Compound & Space group & Case & Theory & Remark & Result & measured \\
\hline
rhombohedral CaSc$_2$NbO$_6$ & No. 155 & 9 GPa & r2SCAN & - & near-Fermi-level density of states (DOS, window half-width ≈ 0.2 eV) 0.393 states/eV per atom & - \\
tetragonal Cd$_2$HgSeTe$_2$ & No. 119 & - & PET-OMAD-S (machine-learned potential) & - & atomic volume 32.2 Å³ per atom & - \\
elpasolite cesium sodium indium chloride & - & ε$_{biax}$ = +1.6% in the (001) plane & optB88-vdW & - & strain energy per atom 2.393 meV atom⁻¹; mean in-plane stress σ$_∥$ (positive = tensile) 0.773 GPa & - \\
PtNiSi2 & Pmn21 & - & SCAN & - & near-Fermi-level density of states (DOS, window half-width ≈ 0.2 eV) 0.256 states/eV per atom & - \\
orthorhombic W$_3$MoGeSi$_7$ & No. 38 & ε$_{biax}$ = +3% in the (010) plane & PBE & - & atomic volume 14.5 Å³ per atom & - \\
rock-salt strontium selenide & - & - & GW (G0W0 from PBE) & - & calculated band-gap energy 3.54 eV & band gap = 3.81 eV (NaCl type, single crystal, 2 K, indirect, X conduction band to Gamma valence band) \\
rhombohedral calcium cyanamide (CaCN$_2$) & No. 166 & -2.4% [11-20] uniaxial strain & SCAN & - & atomic volume 14.2 Å³ per atom & unstrained CaCN2 (R-3m): volume = 14.54 Å³/atom (diffraction) \\
rhombohedral BiInSe$_2$Te & No. 160 & - & PET-MAD-S 1.6+D3(BJ) (machine-learned potential) & without LO-TO splitting & highest-frequency Γ mode without LO–TO splitting 179 cm^-1 & - \\
GaAlN2 & P3m1 & - & PBE & - & lattice parameter a 3.172 angstrom; c 20.56 angstrom; ρ$_{calc}$ 4.624 g/cc; mean nearest-neighbor separation 1.923 angstrom; shortest Ga–neighbor distance in the first coordination shell 1.947 angstrom; maximum first-shell Ga–neighbour separation r$_{max}$ 1.986 angstrom & - \\
tetragonal HZO (HfZrO$_4$) & No. 115 & (001) plane strained biaxially by +2.4%, remaining dimensions unchanged & r2SCAN & - & strain energy per atom 23.11 meV atom⁻¹; mean in-plane stress σ$_∥$ (positive = tensile) 13.61 GPa & - \\
orthorhombic BaCaTi$_2$O$_6$ & No. 44 & - & MACE-MPA-0+D3(BJ) (machine-learned potential) & - & min. optical phonon freq. at Γ (imag. as negative) -79.53 cm^-1 & - \\
CaF2-type cobalt disilicide & - & ε$_{biax}$ = +1.6% in the (001) plane & PBEsol & - & atomic volume 12.7 Å³ per atom & unstrained CoSi2 (Fm-3m): volume = 12.87 Å³/atom (diffraction) \\
PbSnHfTiO6 & F-43m & at 3 GPa & PBEsol & - & atomic volume 12.7 Å³ per atom & - \\
monoclinic Sn$_6$SSe$_2$Te$_3$ & No. 12 & ε$_{biax}$ = -1% in the (001) plane & PBEsol & - & maximum first-shell Se–neighbour separation r$_{max}$ 2.972 angstrom; strain perpendicular to the (001) plane 1.142 % & - \\
tetragonal Mo$_5$RuAl$_2$ & No. 115 & ε$_{biax}$ = +0.8% in the (110) plane & PBEsol & - & strain perpendicular to the (110) plane -0.622 % & - \\
cubic TaZn$_2$ & No. 227 & - & optB88-vdW & - & calculated band-gap energy 0.00 eV & - \\
MnS & Cmc21 & +0.5% uniaxial strain along [001] & PBEsol & - & maximum spin magnetic moment on a single atom 3.877 Bohr magnetons; strain energy per atom 0.086 meV atom⁻¹; uniaxial stress (tension positive) 0.294 GPa & unstrained MnS (α, Fm-3m): ordered moment = 5 μB (for Mn, 4.2 K) \\
tetragonal Ge$_5$SiN$_8$ & No. 82 & ε$_{biax}$ = +3% in the (001) plane & PBE & - & mean in-plane stress σ$_∥$ (positive = tensile) 8.202 GPa & - \\
monoclinic WMoGe$_2$Si$_2$ & No. 8 & - & SevenNet-l3i5 (machine-learned potential) & - & E$_{form}$ -0.22 eV per atom & - \\
monoclinic GeSi$_9$ & No. 8 & - & HSE06@PBE & - & calculated minimum vertical band gap 1.515 eV & - \\
Y4Co3Ga16 & P4/mmm & - & PBE & - & lattice parameter a 6.035 angstrom; c 11.13 angstrom & - \\
orthorhombic Co$_2$RuO$_4$ & No. 74 & - & HSEsol & - & calculated band-gap energy 0.00 eV & - \\
monoclinic Fe$_3$CoS$_2$Se$_2$ & No. 6 & - & PET-OMat-S (machine-learned potential) & - & min. optical phonon freq. at Γ (imag. as negative) 122.5 cm^-1 & - \\
rhombohedral molybdenum disulphide & - & ε$_{biax}$ = -1% in the (0001) plane & PBE & - & hole effective mass (harmonic mean over directions) 0.736 m_e & unstrained MoS2 (2H, P63/mmc): hole mass = 0.8 m_e (in the basal plane, 20 K, ARPES) \\
Mg2GeSiO6 & R3 & - & WC & - & calculated minimum vertical band gap 4.799 eV & - \\
β-antimony(III) telluride & No. 12 & 4 GPa & PBE+D3(BJ) & - & maximum first-shell Sb–neighbour separation r$_{max}$ 3.165 angstrom; volumetric change -9.202 % & - \\
Ag4FCl3 & P4/mmm & -1% biaxial strain in the (110) plane & PBE+D3(BJ) & - & hole effective mass (harmonic mean over directions) 0.673 m_e & - \\
cubic K2SiF6 & Fm-3m & - & r2SCAN & - & E$_{form}$ -3.42 eV per atom & formation enthalpy = -2956 kJ/mol (298 K) \\
In2SeS & P-6m2 & - & LDA & doubtful: the gap is so narrow that the bands may be inverted & CBM effective mass 0.07 m_e & - \\
rhombohedral In$_3$GaAlN$_5$ & No. 160 & - & r2SCAN & - & atomic volume 13.7 Å³ per atom & - \\
vacancy-ordered double perovskite cesium tin(IV) chloride & - & ε$_{biax}$ = +2.4% in the (001) plane & WC & doubtful & hole effective mass (harmonic mean over directions) 1.936 m_e & - \\
orthorhombic AlB$_5$N$_6$ & No. 38 & - & rev-vdW-DF2 & - & E$_{form}$ -1.08 eV per atom & - \\